Computed values

Crystal & Space group & Case & Functional & Remark & Result & lab value \\
\hline
N2WZr & P-6m2 & - & PBEsol & - & ΔEf -0.9 eV atom⁻¹ & - \\
rock salt ClLi & Fm-3m & -2% biaxial strain in the (001) plane & r2SCAN+D3(BJ) & - & calculated minimum direct band gap 7.838 eV & unstrained ClLi (Fm-3m): band gap 9.4 eV \\
La2S2Te & I4/mmm & at 4 GPa & PBE+D3 & doubtful & CBM effective mass 0.42 m₀ & - \\
FeCoPd & Imm2 & - & PBEsol & doubtful & a 2.630 Å; length of lattice vector b 3.468 Å; cell parameter along the c axis 8.087 Å & - \\
Co2Nb3NiSi3 & P3m1 & - & PET-OMat-S (machine-learned potential) & without LO-TO splitting & highest optical phonon frequency at Γ 352 1/cm & - \\
AlInS3 & Cm & - & revPBE+D3(BJ) & doubtful: it includes the strain energy of another functional's geometry & ΔEf -0.9 eV atom⁻¹ & - \\
RuS2 & Pnnm & - & PBEsol & - & calculated band-gap energy 0.7 eV & RuS2 (Pa-3): band gap 1.3 eV (indirect) \\
O3SnTi & Imma & - & PBE & doubtful & hole effective mass (harmonic mean over directions) 0.365 m₀ & - \\
Sn2GeC & I212121 & - & PET-OMat-S (machine-learned potential) & - & B0 70 GPa & - \\
BaCuFO & P4/nmm & - & rSCAN & - & calculated band-gap energy 0.8 eV & - \\
GaIn2P2Sb & P3m1 & +4.5% shear strain between [0001] and [11-20] & HSE06 & doubtful: the step to a band edge, which was taken from another method's bands, may not hold here & calculated band-gap energy 0.0 eV & - \\
GeSiO4 & Cmmm & +1.5% biaxial strain in the (001) plane & HSE06@PBE & - & calculated band-gap energy 4.8 eV & - \\
AuCs5Sb2 & R-3m & - & PBE & - & mean atomic volume 48 Å³/atom & - \\
WTi3O8 & Cmmm & - & PBEsol & - & largest atomic spin magnetic moment 0.011 μ_B & - \\
HfO6Pb2Zr & Fm-3m & - & HSE06 & - & calculated minimum direct band gap 3.489 eV & - \\
Ge5Si7 & Cm & - & RPBE & - & hole effective mass (harmonic mean over directions) 0.177 m₀ & - \\